Simulation summary

Task: estimate the PBE+D2 result for the (110) facet of rock salt ScN (11.1 Å slab).
Answer: density of electronic states g(E) within roughly 0.2 eV on either side of the Fermi level 0.056 states/eV per atom

Q: What does DFT-PBEsol give for the (110) surface of ScNbSi4 (space group F222) (6.4 Å film)?
A: The WF is 4.08 eV.

Task: estimate the DFT-PBEsol result for a neutral monovacancy (site 2 of 2) in dhcp Al (space group P6₃/mmc, #194) (48-atom simulation cell, with respect to the elemental phases) (remark: doubtful: it includes the strain energy of another functional's geometry).
Answer: ΔEf 0.89 eV

Experimentally, TiSi2 (Fddd) has a work function of 4.53 eV (photoemission in ultrahigh vacuum).
Task: estimate the revPBE result for the (001) facet of C54 TiSi₂ (8.6 Å slab).
Answer: WF 3.55 eV

Task: estimate the EAM (force field) result for the (11-20) surface of AuAg (space group P-6m2) (8.6 Å film).
Answer: surface formation energy 1.12 J/m2

Q: What does DFT-r2SCAN give for a two-dimensional (2D) nanosheet of Sn₃PbS₂Se₂ (remark: doubtful)?
A: The ionisation energy is 4.21 eV.

Experiment gives unstrained YSeH (P-6m2) a = 3.833 Å.
Task: estimate the DFT-PBE result for YSeH (space group P-6m2) (under +0.5% of biaxial strain in the (0001) plane (on the ordered crystal's own axes)).
Answer: a-axis lattice constant 3.863 Å and c 3.909 Å

Task: estimate the DFT-PBE result for Sb incorporated on the Se sublattice in Zn₂SSe (space group P4̄m2, #115) (1-in-8 doping, with +3% equibiaxial strain parallel to (001)).
Answer: a-axis lattice constant 4.073 Å, c 5.461 Å, average bond length at the dopant site (4 nearest neighbors) 2.583 Å and atomic volume change ΔΩ/Ω0 1.282 %

In experiments on bulk MgO (Fm-3m), the band gap is 7.8 eV.
Q: What does DFT (LDA) give for the (101̄0) facet of B4 MgO (11.5 Å slab)?
A: The calculated bandgap is 2.74 eV.

Q: What does DFT (LDA) give for InGaNSb (space group P3m1, #156) (remark: doubtful)?
A: The avg. Fermi velocity vF is 3.893 10⁵ m/s.

Q: What does RPBE give for Co₂RhIr (space group Pmm2, #25) (remark: doubtful: it includes the strain energy of another functional's geometry)?
A: The ΔE_mix vs. Pmm2 Co₃Ir and Pmm2 Rh₃Ir is 13.55 meV/atom.

Task: estimate the rVV10 result for a two-dimensional (2D) nanosheet of HfTiGe₂Te₈ (space group Cm, #8) (number of layers: 2).
Answer: ionisation energy 4.80 eV

Q: What does DFT-HSE06 give for a neutral O vacancy (8-fold site) in K₆MnO₄ (space group P6₃mc, #186) (periodic cell with 44 atoms)?
A: The total magnetization of the cell is 20 μ_B and the max. atomic spin moment ms is 3.914 μ_B.

Measurements on SnSe2 (P-3m1) find an electron affinity of 5.18 eV (n-type).
Task: estimate the r2SCAN+D3(BJ) result for a two-dimensional (2D) nanosheet of 4H-SnSe₂ (space group P6₃mc, #186) (number of layers: 3) (remark: doubtful).
Answer: electron affinity χ 5.42 eV

Q: What does r2SCAN+rVV10 give for Zn incorporated on the Ga sublattice (next to 3 As and 1 P) in Ga₂Al₂PAs₃ (space group R3m, #160) (site fraction 1/8)?
A: The calculated largest spacing between adjacent energy levels near the Fermi level is 1.452 eV and the calculated HOMO-LUMO energy gap ΔEHL is 0.000 eV.

Q: What does revPBE give for Ir₂MoWO₁₀ (space group Cm, #8) (remark: doubtful: it includes the strain energy of another functional's geometry)?
A: The enthalpy of formation is -1.18 eV/atom.